Computed values

As measured, NaS2Yb (R-3m) has a = 3.901, c = 19.736 Å (293 K, diffraction). According to HSE06+D3, NaS2Yb in R-3m has a cell parameter a of 3.860 Å and a lattice parameter c of 19.218 Å.
As measured, GaY (Cmcm) has a = 4.302, b = 10.86, c = 4.073 Å (diffraction, on the paper's own axes). At the optB86b-vdW level, GaY in Cmcm shows a cell parameter a of 4.301 Å, a lattice parameter b of 10.833 Å and a lattice parameter c of 4.039 Å.
Measurements on AuIn2 (Fm-3m) find a = 6.51 Å (CaF2 type). According to optB88-vdW, AuIn2 in Fm-3m has a cell parameter a of 6.693 Å.
As measured, SnCl2 (Pnma) has a = 7.793, b = 4.43, c = 9.207 Å (diffraction, on the paper's own axes). According to AM05, cotunnite-type SnCl2 in Pnma (remark: it relaxed far from the starting structure) has a cell parameter a of 7.981 Å, a lattice parameter b of 4.175 Å and a lattice parameter c of 16.208 Å.
Measurements on Ni3S4 (Fd-3m) find a = 9.48 Å. At the AM05 level, Ni3S4 in Fd-3m shows a cell parameter a of 9.304 Å.
Experimentally, Cs2AgInCl6 (Fm-3m) has a = 10.481 Å (cubic double perovskite (elpasolite), powder XRD). According to HSEsol, cubic cesium silver indium chloride has a cell parameter a of 10.398 Å.
Measurements on Ag2GeIn2Se6 (Cc) find a = 12.692, b = 7.492, c = 12.644 Å (on the paper's own axes). According to vdW-DF2, Ag2GeIn2Se6 in Cc has a cell parameter a of 13.413 Å, a lattice parameter b of 7.909 Å, a lattice parameter c of 13.376 Å and a β of 109.52 degrees.
Measurements on MnS2 (Pa-3) find a = 6.09 Å (hauerite, pyrite type). At the LAK level, hauerite (manganese disulfide) shows a cell parameter a of 6.164 Å.
According to PBE, potassium triborate (KB3O5) in P21/c has a cell parameter a of 9.529 Å, a lattice parameter b of 6.727 Å, a lattice parameter c of 21.356 Å and a β of 94.02 degrees.
At the r2SCAN level, FeB-type PtY in Pnma shows a cell parameter a of 7.068 Å, a lattice parameter b of 4.498 Å and a lattice parameter c of 5.551 Å.
As measured, LaCuOS (P4/nmm) has a = 3.996, c = 8.517 Å (powder, X-ray diffraction). At the AM05 level, lanthanum copper oxysulfide (LaCuOS) in P4/nmm shows a cell parameter a of 3.939 Å and a lattice parameter c of 8.399 Å.
In experiments on GaSn0.5Ge0.5S3 (Fdd2), a = 7.229, b = 45.366, c = 11.607 Å (298 K, diffraction, on the paper's own axes). At the PBEsol level, ordered GaSn0.5Ge0.5S3 in Fdd2 shows a cell parameter a of 7.180 Å, a lattice parameter b of 44.633 Å and a lattice parameter c of 11.723 Å.
At the LDA level, potassium lead chloride (KPb2Cl5) in P21/c shows a cell parameter a of 8.621 Å, a lattice parameter b of 7.688 Å, a lattice parameter c of 12.169 Å and a β of 89.95 degrees.
At the r2SCAN level, osmium digermanide (OsGe2) in C2/m shows a cell parameter a of 8.999 Å, a lattice parameter b of 3.114 Å and a β of 119.21 degrees.
In the lab, CaAl4O7 (C2/c) shows a = 12.894, b = 8.89, c = 5.449 Å (powder, X-ray diffraction, on the paper's own axes). At the rVV10 level, grossite calcium dialuminate shows a cell parameter a of 12.906 Å, a lattice parameter b of 8.952 Å, a lattice parameter c of 5.503 Å and a β of 105.66 degrees.
In the lab, Li2IrO3 (C2/m) shows a = 5.17, b = 8.937, c = 5.123 Å (powder XRD, on the paper's own axes). At the BLYP level, alpha-Li2IrO3 in C2/m shows a cell parameter a of 5.427 Å, a lattice parameter b of 8.587 Å, a lattice parameter c of 5.322 Å and a β of 111.72 degrees.
In the lab, PtS2 (P-3m1) shows a = 3.543, c = 5.039 Å (diffraction). At the HSE06 level, 1T-platinum disulfide (remark: it relaxed far from the starting structure) shows a cell parameter a of 3.527 Å and a lattice parameter c of 6.468 Å.
In experiments on FeTiO3 (R-3), a = 5.08, c = 14.04 Å. At the revPBE+D3 level, ilmenite iron(II) titanate shows a cell parameter a of 5.061 Å and a lattice parameter c of 13.942 Å.
Experiment gives AuGa2 (Fm-3m) a = 6.076 Å. At the BEEF-vdW level, AuGa2 in Fm-3m shows a cell parameter a of 6.325 Å.
As measured, CuInS2 (I-42d) has a = 5.523, c = 11.12 Å. According to r2SCAN, chalcopyrite copper indium sulfide has a cell parameter a of 5.521 Å and a lattice parameter c of 11.132 Å.
Experimentally, CuCl (F-43m) has a = 5.416 Å (nantokite). At the vdW-DF-cx level, nantokite (copper(I) chloride) shows a cell parameter a of 5.326 Å.
In experiments on HoMnO3 (P63cm), a = 6.142, c = 11.42 Å (hexagonal). According to r²SCANh, hexagonal holmium manganite in P63cm has a cell parameter a of 6.077 Å and a lattice parameter c of 11.377 Å.
When BaMnF4 (Cmc21) is measured, a = 4.237, b = 15.17, c = 6.021 Å (296 K, diffraction, on the paper's own axes). According to rev-vdW-DF2, barium manganese fluoride (BaMnF4) in Cmc21 has a cell parameter a of 4.256 Å, a lattice parameter b of 15.062 Å and a lattice parameter c of 5.949 Å.
In experiments on BaEu2O5Zn (Pnma), a = 7.179, b = 12.536, c = 5.791 Å (orthorhombic green phase (BaY2CuO5 type), (Pbnm setting, x-ray powder Rietveld refinement, on the paper's own axes). At the r2SCAN level, BaEu2O5Zn in Pnma shows a cell parameter a of 12.522 Å, a lattice parameter b of 5.778 Å and a lattice parameter c of 7.200 Å.